Calculated properties

| Compound | Space group | System | Theory | Remark | Result | measured |
|---|---|---|---|---|---|---|
| As1 Cl1 Mg1 Zn1 | P3m1 | at 4.5 GPa | DFT (r2SCAN) | - | dilatation ΔV/V -16.30 % | - |
| cubic Laves phase TaCr2 | - | - | MACE-MPA-0 (machine-learned potential) | - | average volume per atom 13.9 Å³ per atom | TaCr2 (P63/mmc): volume 14.11 Å³/atom (diffraction) |
| K2RbBiBr6 | Fm-3m | - | DFT (LDA) | - | average volume per atom 40.2 Å³ per atom | - |
| Al1 Au1 Se1 Te1 | P4/nmm | - | rev-vdW-DF2 | - | theoretical bandgap 0.00 eV | - |
| Fe1 Li1 O4 P1 | R-3 | +1.5% biaxial strain in the (0001) plane | DFT-PBE | not the ground state | average volume per atom 12.0 Å³ per atom | unstrained Fe1 Li1 O4 P1 (Pnma): volume 10.40 Å³/atom (293 K, diffraction) |
| S2 Zr1 | Pca21 | -1.5% uniaxial strain along [100] | DFT-PBEsol | - | theoretical lowest direct band-gap energy E_dir 1.054 eV | - |
| I6 Pb1 Ti1 | R3 | - | PBE+D3(BJ) | - | cell parameter a 7.423 Å; cell parameter along the c axis 19.27 Å; theoretical density 5.507 g/cm3; average nearest-neighbor distance 2.812 Å | - |
| Mo1 Ru6 Ti1 | P-6m2 | - | MACE-MPA-0 (machine-learned potential) | without LO-TO splitting | highest optical phonon frequency at Γ 199 cm^-1 | - |
| Cd1 F3 K1 | Pm-3m | on the lattice of KZnF3 | RPBE | - | effective mass of electrons 0.47 m0 | - |
| Mo1 S1 Se1 | - | 2D slab | HSEsol | - | theoretical lowest direct band-gap energy E_dir 2.257 eV | - |
| Ga1 Nb6 Sn1 | Pm-3 | - | MACE-MPA-0 (machine-learned potential) | - | enthalpy of formation -0.19 eV per atom | - |
| Ge1 Si2 Sn1 | P-4m2 | +2% biaxial strain in the (001) plane, other dimensions held | DFT-PBEsol | without LO-TO splitting | highest optical phonon frequency at Γ 355 cm^-1 | - |
| AlIn2N3 | P-3m1 | on the lattice of AlSc2N3 | DFT-PBE | - | theoretical bandgap 1.65 eV | - |
| TiCoAg2Al2 | Amm2 | - | PET-OMat-S (machine-learned potential) | doubtful: it relaxed to a cell whose proportions differ from the given one's by over 8% | enthalpy of formation -0.11 eV per atom | - |
| Ce1 Ru2 Si2 | I4/mmm | -1.5% biaxial strain in the (001) plane | DFT-PBEsol | - | cell parameter a 4.092 Å; cell parameter along the c axis 9.723 Å; theoretical density 8.127 g/cm3; average nearest-neighbor distance 2.517 Å; shortest Ru–neighbor distance in the first coordination shell 2.358 Å; d_max from Ru to its first coordination shell 2.358 Å | unstrained Ce1 Ru2 Si2 (body-centred tetragonal ThCr2Si2 type, I4/mmm): a = 4.197, c = 9.797 Å (diffraction) |
| LiBaAs | P-6m2 | -1.2% biaxial strain in the (0001) plane | GW (G0W0@PBEsol) | - | theoretical bandgap 1.06 eV | - |
| Hf1 S1 Se3 Sn1 | P3m1 | - | PBE+D3(BJ) | - | enthalpy of formation -0.88 eV per atom | - |
| Cs1 O9 W3 | P6/mmm | +1% uniaxial strain along [0001], other dimensions held | SevenNet-l3i5 (machine-learned potential) | - | total energy per atom referenced to zero strain 2.083 meV atom⁻¹; uniaxial tensile stress (negative in compression) 4.461 GPa | - |
| O2 Pb1 Se1 Zr1 | P4/mmm | at 5 GPa | DFT (r2SCAN) | - | theoretical lowest direct band-gap energy E_dir 1.374 eV | - |
| cuprite Cu2O | - | -2% uniaxial strain along [110] | MACE-MPA-0 (machine-learned potential) | - | total energy per atom referenced to zero strain 0.369 meV atom⁻¹; uniaxial tensile stress (negative in compression) -0.428 GPa | - |
| Ge1 Mg1 N2 | P3m1 | +1% biaxial strain in the (0001) plane, other dimensions held | DFT-PBE | - | total energy per atom referenced to zero strain 2.040 meV atom⁻¹; mean in-plane stress (negative in compression) 3.112 GPa | - |
| C6 Cr12 Pr1 | R-3m | - | DFT-PBE | - | cell parameter a 9.466 Å; cell parameter along the c axis 7.679 Å | - |
| La1 Ni2 Rh2 Sm1 | Imm2 | - | PET-OMat-S (machine-learned potential) | - | enthalpy of formation -0.54 eV per atom | - |
| C2 Cd1 Mn1 O6 | R-3 | - | PET-OMat-S (machine-learned potential) | without LO-TO splitting | highest optical phonon frequency at Γ 1375 cm^-1 | - |
| Hf1 Si4 Zr3 | Pmm2 | - | PET-MAD-S 1.6 (machine-learned potential) | without LO-TO splitting | highest optical phonon frequency at Γ 357 cm^-1 | - |
| Hf1 O8 Si2 Sn1 | Immm | - | LAK | - | hole conductivity effective mass (directional harmonic mean) 1.577 m0 | - |
| CuNbO3 | R3c | - | DFT-PBE | doubtful | hole conductivity effective mass (directional harmonic mean) 2.412 m0 | - |
| Al2 As1 Ga2 P2 Sb1 | Cm | -1.5% biaxial strain in the (100) plane | DFT-PBEsol | - | cell parameter a 13.42 Å; cell parameter along the b axis 3.956 Å; cell parameter along the c axis 6.843 Å; theoretical density 4.194 g/cm3; average nearest-neighbor distance 2.396 Å; shortest As–neighbor distance in the first coordination shell 2.399 Å | - |
| NbMoS4 | P-3m1 | -1.6% biaxial strain in the (0001) plane | r2SCAN+D3(BJ) | - | ε_zz (z normal to the (0001) plane) 0.501 % | - |
| Cs2Co4Zn2O7 | P42/mnm | - | PBE+U | - | maximum atom-resolved spin moment 2.650 μ_B | - |
| Zr3Si3N8 | R3 | -3% biaxial strain in the (0001) plane | DFT-PBEsol | - | cell parameter a 8.910 Å; cell parameter along the c axis 6.818 Å; theoretical density 4.994 g/cm3; average nearest-neighbor distance 1.801 Å; shortest Zr–neighbor distance in the first coordination shell 1.979 Å; d_max from Zr to its first coordination shell 2.253 Å | - |
| CdO | P42/mnm | - | PET-MAD-S 1.6 (machine-learned potential) | - | Hill shear modulus 11.70 GPa; Young's modulus (Voigt–Reuss–Hill average) 33.72 GPa; stiffness matrix element C11 94.76 GPa; stiffness matrix element C12 87.22 GPa; stiffness matrix element C13 105.0 GPa; stiffness matrix element C33 160.4 GPa | - |